[PBE+SOC] rock-salt thallium(I) chloride: V/N = 34.5 Å³ per atom [lab value: TlCl (Pm-3m): volume = 29.68 Å³/atom (diffraction)]
[HSE] hafnium ditelluride (P-3m1): calculated Eg = 0.00 eV
[GGA-PBEsol] ScAl₃O₆ (P-3m1), -2% biaxial strain in the (0001) plane: energy relative to the unstrained structure = 11.65 meV atom⁻¹, half-trace of the in-plane stress tensor (compression negative) = -9.639 GPa
[r²SCAN] RuPdGeSi (P2₁): mean density of states in a window of roughly ±0.2 eV centred on EF = 0.132 states/eV per atom
[r2SCAN+rVV10] NiMn (Amm2): mean density of states in a window of roughly ±0.4 eV centred on EF = 0.880 states/eV per atom, largest atomic spin magnetic moment = 3.243 μB
[GGA-PBE] Y₂CN (R-3m): second-order elastic constant C13 = 85.10 GPa, second-order elastic constant C33 = 240.3 GPa, second-order elastic constant C44 = 85.88 GPa, Voigt-Reuss-Hill Poisson ratio ν_VRH = 0.275, polycrystalline longitudinal elastic wave velocity vl = 6.600 km/s, polycrystalline shear wave velocity = 3.675 km/s
[GGA-PBE] aluminum tantalate (Cmmm), +1% biaxial strain in the (100) plane: minimum optical phonon frequency ω_min at the Γ point (imaginary modes negative) = 56.18 cm-1, average electronic part of the relative permittivity = 4.660, orientationally averaged refractive index in the long-wavelength limit = 2.159
[PET-OMAD-S+D3(BJ) (machine-learned potential)] La₃ScO₆ (R3), +0.8% biaxial strain in the (0001) plane: V/N = 17.0 Å³ per atom
[r2SCAN+rVV10] tin(IV) chloride (P2/c): calculated minimum vertical band gap = 2.764 eV
[MACE-MPA-0 (machine-learned potential)] Th2Zn17 (R-3m): minimum optical phonon frequency ω_min at the Γ point (imaginary modes negative) = 63.66 cm-1
[MACE-MPA-0 (machine-learned potential)] MgZnO2 (Pmn21), -3% uniaxial strain along [010]: energy relative to the unstrained structure = 4.203 meV atom⁻¹, longitudinal stress in uniaxial tension (+) or compression (−) = -3.549 GPa
[GGA-PBE] w-boron nitride (P6₃mc): E_form = -1.19 eV atom⁻¹ [lab value: formation enthalpy = -263.2 kJ/mol (powder, 298.15 K, fluorine bomb calorimetry)]
[PET-OMAD-S+D3(BJ) (machine-learned potential)] triclinic CaGe₂O₅, -1.5% uniaxial strain along [010]: V/N = 11.2 Å³ per atom [lab value: unstrained CaGe2O5 (P-1): volume = 11.35 Å³/atom (diffraction)]
[GGA-PBEsol] HfTaCN (P3m1), on the lattice of HfWCN: mean density of states in a window of roughly ±0.2 eV centred on EF = 0.637 states/eV per atom, average vF = 3.351 10⁵ m/s
[r²SCAN] Ni₂InSb (P2₁), at 9 GPa: calculated Eg = 0.00 eV
[r2SCAN+D3(BJ)] In3GaTe2Se2 (P3m1): electron band mass = 0.13 m0
[GGA-PBEsol] C15 HfNi2 (Fd-3m) (remark: doubtful): bulk modulus K = 197 GPa
[GGA-PBEsol] Ce2HfO6 (I4/mmm): energy relative to the P-3m1 phase = 16.97 meV atom⁻¹
[GFN1-xTB (tight binding)] 14H-SiC (P3m1), +1.5% biaxial strain in the (10-10) plane, other dimensions held: energy relative to the unstrained structure = 7.777 meV atom⁻¹, half-trace of the in-plane stress tensor (compression negative) = 7.150 GPa
[PET-OMat-S (machine-learned potential)] tantalum nitride (I4₁md): E_form = -1.15 eV atom⁻¹ [lab value: TaN (phase not stated): formation enthalpy = -58.2 kcal/mol (298 K)]
[GGA-PBE] LiNbS₃ (R3c), +0.5% biaxial strain in the (0001) plane: lattice parameter along the a axis = 6.354 angstrom, c = 16.94 angstrom, mass per unit volume = 3.297 g/cm³, average nearest-neighbor distance ⟨dNN⟩ = 2.365 angstrom, shortest S–neighbor distance in the first coordination shell = 2.317 angstrom, maximum first-shell S–neighbour separation r_max = 2.661 angstrom
[r2SCAN+rVV10] PtIr3GeSi3 (Pm): E_form = -0.67 eV atom⁻¹
[GGA-PBE] C15 TaV2 (Fd-3m), +0.75% uniaxial strain along [001]: V/N = 15.2 Å³ per atom [lab value: unstrained TaV2 (Fd-3m): volume = 15.29 Å³/atom (diffraction)]
[GGA-PBEsol] ScTaInC (P3m1), P3m1 order with 33% unlike pairs: E_form = -0.61 eV atom⁻¹